Calculated properties

Calculations on CaBiS2F (space group P4/nmm) with PBE+D3(BJ) (remark: without LO-TO splitting) yield a top zone-centre optical mode of 386 cm⁻¹.

Calculations on O3-type NaCoO2 (under uniaxial strain of +0.8% in the [1-100] direction) with vdW-DF2 yield a strain-induced change in total energy of 0.518 meV/atom and a uniaxial stress (tension positive) of 2.047 GPa.

With PET-OMAD-S (machine-learned potential), we obtain for Mg2BePAs (space group P3m1) a min. optical phonon freq. at Γ (imag. as negative) of 112.5 cm⁻¹.

With LDA, we obtain for CSi2 (space group P-3m1) an atomic volume of 15 Å3/atom.

With PBEsol, we obtain for CaMgAsI (space group Pmm2) (+3% biaxial strain parallel to (001), zero out-of-plane strain) a min. optical phonon freq. at Γ (imag. as negative) of 47.04 cm⁻¹.

In the lab, unstrained La2O3 (P-3m1) shows an electronic permittivity of 4 (refractive index squared). With PBE, we obtain for hexagonal La2O3 (space group P-3m1) (+1% biaxial strain in the (0001) plane) a min. optical phonon freq. at Γ (imag. as negative) of 97.67 cm⁻¹ and an average high-frequency dielectric constant of 4.768.

With PBE, we obtain for Al2CS (space group R3m) a C33 of 140.3 GPa and a C44 of 42.30 GPa.

With MACE-MPA-0 (machine-learned potential), we obtain for Pt2Co2GeSi3 (space group Pm) (remark: without LO-TO splitting) a top zone-centre optical mode of 401 cm⁻¹.

Calculations on Fe3GaN (space group Pm-3m) with r²SCAN yield an atomic volume of 10 Å3/atom.

With HSE06, we obtain for ScBiFe2O6 (space group R3) a total magnetic moment per atom of 0.0 μB/atom.

With PBEsol, we obtain for a freestanding sheet of GeBiSbTe4 a calculated energy gap of 0.3 eV.

With PBEsol, we obtain for delafossite CuRhO2 (+3% (0001) biaxial strain) (remark: doubtful) a static εr of 13.

In the lab, unstrained Ba2LaNbO6 (C2/m) shows a volume of 16.10 Å³/atom (diffraction). Calculations on Ba2LaNbO6 (space group C2/m) (-0.8% biaxial strain in the (010) plane) with SevenNet-0 (machine-learned potential) yield an atomic volume of 17 Å3/atom.

With optB88-vdW, we obtain for TiNbAl2 (space group Amm2) (remark: doubtful: it includes the strain energy of another functional's geometry) a formation energy per atom of -0.4 eV per atom.

Calculations on PbSi5N8 (space group I-4) with PET-MAD-S 1.6 (machine-learned potential) yield a C44 of 149.8 GPa.

With r²SCAN+rVV10, we obtain for TiCrN2 (space group P4/mmm) (+2.4% biaxial strain parallel to (110), zero out-of-plane strain) a total magnetic moment per atom of 0.6 μB/atom.

With GLLB-SC, we obtain for Hf2SiN4 (space group R3m) an electron effective mass m* of 0.28 m0.

With EAM (force field), we obtain for Ni3Fe (space group R-3m) (under uniaxial strain of -2% in the [11-20] direction) a strain-induced change in total energy of 2.835 meV/atom and a uniaxial stress (tension positive) of -4.514 GPa.

Calculations on SnGeTe2 (space group R-3m) with MACE-MPA-0 (machine-learned potential) yield an atomic volume of 30 Å3/atom.

With revPBE, we obtain for PdMg2Zn (space group P4/mmm) a DOS within ~0.2 eV of EF of 0.306 states/eV per atom and a ⟨vF⟩ of 10.46 10⁵ m/s.

With LDA, we obtain for TaRuIrCo (space group Pmmm) a DOS within ~0.2 eV of EF of 0.852 states/eV per atom and a ⟨vF⟩ of 4.008 10⁵ m/s.

Calculations on Sr2RuNbO6 (space group P4/mmm) with PW91 yield a DOS within ~0.2 eV of EF of 0.237 states/eV per atom and a maximum spin magnetic moment on a single atom of 0.868 Bohr magnetons.

With rVV10, we obtain for Sn4Ge4Te9S3 (space group P1) an atomic volume of 32 Å3/atom.

Calculations on AlGa3N2Sb2 (space group Cm) with PBEsol yield an atomic volume of 18 Å3/atom.

Calculations on NiCu8Al3 (space group I-4m2) (on the lattice of NiCu8Sn3) with PBEsol yield an average nearest-neighbor distance ⟨dNN⟩ of 2.586 Å and a d_avg (Al site to first-shell neighbours) of 2.745 Å.

With PBE+D3(BJ), we obtain for Sn3PtS6Se2 (space group Cm) (pressure: 1 GPa) a hole effective mass (harmonic mean over directions) of 0.589 m0.

With PET-OMat-S (machine-learned potential), we obtain for Ni4GeSi3 (space group Pm) (+3% biaxial strain in the (001) plane, other dimensions held) a strain-induced change in total energy of 23.38 meV/atom and a direction-averaged in-plane stress σip (positive for tension) of 9.269 GPa.

Calculations on Y2LuScO6 (space group P3m1) with SevenNet-0 (machine-learned potential) yield a min. optical phonon freq. at Γ (imag. as negative) of 63.70 cm⁻¹.

With PBEsol, we obtain for Ge2As2Te5 (space group P3m1) (remark: doubtful: it includes the strain energy of another functional's geometry) a formation energy per atom of 0.0 eV per atom.

Calculations on Ag3PO3 (space group R3c) with MACE-MPA-0 (machine-learned potential) yield an atomic volume of 14 Å3/atom.

Calculations on BaClI (space group F-43m) with SCAN yield a calculated energy gap of 4.9 eV.

With PBEsol, we obtain for PtNi3AuZn3 (space group P-4m2) (remark: doubtful: the average over energy may be far from the value at the Fermi level itself, and can even change the other way) a DOS within ~0.2 eV of EF of 0.668 states/eV per atom.